Simulation summary

C₂H₄N₂Te₂ (P2₁/c) by CAM-B3LYP -> calculated band gap 4.44 eV
NaLi₂InF₆ (R3) by DFT-r2SCAN -> calculated smallest direct gap 6.102 eV
C4Cl6 (C2/m) by rVV10 (remark: doubtful) -> mean electron mass 1.50 m_e
Sr2FeMoO6 (I4/mmm) by DFT-HSE06 (remark: doubtful) -> calculated band gap 0.00 eV; vs measured: band gap 0 eV (a metal, no gap)
rock-salt InSb (Fm3̄m), at p = 1 GPa by LDA (VWN) -> calculated band gap 0.00 eV; vs measured: InSb (zincblende, F-43m) at ambient pressure: band gap 0.18 eV (298 K)
HfSeI₂ (R3m) by MACE-MPA-0 (machine-learned potential) (remark: doubtful: the cell is unstable against strain in DFT) -> elastic constant C11 23.83 GPa, elastic constant C12 42.79 GPa, elastic constant C13 12.71 GPa, elastic constant C33 23.17 GPa, elastic constant C44 11.96 GPa
Mg4Sn3 (Immm), +5.4% shear strain between [100] and [010] by PET-OMAD-S (machine-learned potential) -> energy relative to the unstrained cell 2.662 meV/atom, shear stress 0.692 GPa
BaSrLaFeO₆ (F4̄3m) by PBEsol+SOC (remark: not the ground state) -> net moment 0.30 μB/atom
Pb₅CdSe₃Te₃ (P3m1) by MACE-MPA-0 (machine-learned potential) -> bulk modulus 41 GPa
Co₈Ni (I4/mmm) by DFT-HSE06 -> volume 11.4 Å³/atom
CaZn₂Ga (R3̄m), fixed CaCu₂Ga cell by PET-OMAD-S (machine-learned potential) -> shear modulus (Hill average) 36.20 GPa, Young's modulus (Hill average) 91.84 GPa, elastic constant C11 152.2 GPa, elastic constant C12 47.73 GPa, elastic constant C13 31.93 GPa, elastic constant C33 91.10 GPa
C4H4GaI3N2 (P-1) by r2SCAN+D4 -> volume 19.6 Å³/atom; vs measured: volume 19.56 Å³/atom (123 K, diffraction)
CuC2N3 (Pnma) by DD-RSH-CAM -> calculated smallest direct gap 5.747 eV
MgAgCl₃ (P2₁/m) by DFT (LDA) -> calculated band gap 2.59 eV
Ge₉Sn (I4̄) by GFN1-xTB (tight binding) -> bulk modulus 70 GPa
TaRhCoCu (F4̄3m) by DFT-r2SCAN -> energy of formation -0.21 eV/atom
TlNO₂ (P3₁21), (0001) in-plane biaxial strain of +1.2% by SG4 (remark: doubtful) -> hole mass (harmonic mean over directions) 1.538 m_e
ScMg5 (Cm), at 1 GPa by DFT-HSE06 -> calculated band gap 0.00 eV
Mg2C (Fm-3m) by PET-MAD-S 1.6 (machine-learned potential) -> volume 13.4 Å³/atom
C₃H₆CrN₂O₆ (P2₁/m), at p = 0.5 GPa by DFT (LDA) -> volume 9.1 Å³/atom
LaPtSbO₆ (P312), (101̄0) in-plane biaxial strain of -2.4% by DFT-HSE06 -> volume 13.5 Å³/atom
BeAg₂VSe₄ (I4̄) by DFT-PBEsol -> volume 22.0 Å³/atom
Cu₂HgGeS₂Te₂ (C2) by DFT-HSE06 -> calculated smallest direct gap 0.655 eV
FeS₆F₂ (P1̄), alternating spin-up and spin-down (010) planes by r2SCAN+rVV10 -> largest spin moment on one atom 3.622 μB, energy relative to the ferromagnetic start 1.07 meV per Fe atom